First-principles data

Compound; Space group; Case; Method; Remark; Result; measured
WSO6; P4mm; -; GGA-PBE; doubtful; hole mass (harmonic mean over directions) 1.454 m_e; -
IrNiSi (iridium nickel silicide); F-43m; on the lattice of CoNiSi; DFT-LDA; -; net moment 0.00 μB/atom; -
Nb3Au; Pm-3n; -2% uniaxial strain along [111]; r²SCAN; doubtful: the average over energy may be far from the value at the Fermi level itself, and can even change the other way; density of states within about 0.2 eV of the Fermi level 1.379 states/eV per atom; -
Cd4SSe3; Pmmm; -; GGA-PBEsol; -; volume 21.6 Å³/atom; -
Gd2Ni3Ge5 (gadolinium nickel germanide); Ibam; -; PBE+U; -; energy of formation -0.62 eV/atom; -
Ti-Ta-Al compound TiTaAl6; C2/m; -; PET-OMat-S (machine-learned potential); without LO-TO splitting; top optical phonon 342 cm-1; -
Li2SrV2O7; Cmcm; -; PBE+U; -; largest spin moment on one atom 0.000 μB; -
MnNiTi2O6 (manganese nickel titanium oxide); R3; +3.38% shear strain between [11-20] and [0001]; GGA-PBE; -; net moment 0.30 μB/atom; -
ZrTiN2; P4/mmm; -; GGA-PBEsol; -; "density of states within about 0.2 eV of the Fermi level 0.421 states/eV per atom; mean Fermi velocity 7.264 10⁵ m/s"; -
Mo2ReS5Se; -; two-dimensional crystal, -2% uniaxial strain along a shortest lattice vector; WC; -; density of states within about 0.2 eV of the Fermi level 0.515 states/eV per atom; -
rock-salt NaH; -; -; GGA-PBEsol; -; static permittivity 9.6; -
Ge5SiC2; R3m; -; GGA-PBEsol; -; volume 16.6 Å³/atom; -
Sn2Ge3Te5; C2/m; -; GGA-PBE; -; "lattice constant a 14.48 Å; lattice constant b 4.348 Å; lattice constant c 10.66 Å; density 6.215 g/cm³; mean distance to the nearest neighbour 3.024 Å; β of the conventional cell 119.5 °"; -
TaNi9Al2; P4/mmm; -; GGA-PBE; -; "lattice constant a 3.608 Å; lattice constant c 10.68 Å"; -
AlBN2; R3m; -; GW (G0W0 from PBE); -; calculated band gap 4.60 eV; -
Nowotny–Juza LiZnP; -; -; CHGNet 0.3.0 (machine-learned potential); -; "shear modulus (Hill average) 12.84 GPa; Young's modulus (Hill average) 35.68 GPa; elastic constant C11 72.41 GPa; elastic constant C12 44.64 GPa; elastic constant C44 12.18 GPa; Poisson's ratio (Hill average) 0.390"; -
CsCl-type ZrRu; -; -; MACE-MPA-0 (machine-learned potential); -; bulk modulus 191 GPa; -
KMoO4 (potassium molybdenum oxide); I4_1/a; -; AM05; -; volume 16.7 Å³/atom; -
Ga2BiSb3Te9; -; sheet; MACE-MPA-0 (machine-learned potential); -; energy of formation -0.17 eV/atom; -
WMoSe4; Pmma; -; GFN1-xTB (tight binding); -; calculated band gap 1.20 eV; Mo0.5W0.5Se2 (monolayer, P63/mmc): optical gap = 1.57 eV (monolayer, 300 K, photoluminescence)
In2AlP3 (indium aluminum phosphide); P-3m1; -; r²SCAN; -; density of states within about 0.2 eV of the Fermi level 0.445 states/eV per atom; -
TiSn2S3Se3; P3m1; -; rev-vdW-DF2; -; volume 23.2 Å³/atom; -
HfTi3O8; C2/m; -3% uniaxial strain along [010]; GGA-PBEsol; -; "hole mass (harmonic mean over directions) 5.234 m_e; energy relative to the unstrained cell 12.69 meV/atom; uniaxial stress, positive in tension -12.51 GPa"; -
Ba2TiTaO6 (barium titanium tantalum oxide); P4/mmm; -; SevenNet-0 (machine-learned potential); -; volume 13.7 Å³/atom; -
NaAu4Bi2; R-3m; -; SCAN; -; density of states within about 0.2 eV of the Fermi level 0.268 states/eV per atom; -
Mn-Fe-Co-Ni compound MnFeCoNi; Pmm2; +1.6% uniaxial strain along [100]; GGA-PBEsol; -; volume 10.7 Å³/atom; -
In2AlSbAs2; P3m1; +0.8% biaxial strain in the (0001) plane; GGA-PBEsol; without LO-TO splitting; top optical phonon 339 cm-1; -
Pb2AlBiO6 (lead aluminum bismuth oxide); Fm-3m; at 8 GPa; revPBE; -; hole mass (harmonic mean over directions) 0.811 m_e; -
MnCoC2O6; R-3; -2.25% biaxial strain in the (0001) plane; GGA-PBE; -; volume 9.8 Å³/atom; -
HfGeSi2O8; Immm; -; PBEsol+U; -; mean electron mass 0.36 m_e; -
Ge2HfN4; Pm; +4.5% biaxial strain in the (010) plane; GGA-PBEsol; -; volume 14.8 Å³/atom; -
MgSnSi2O7; C2; -; HSE06@PBE; -; calculated band gap 5.13 eV; -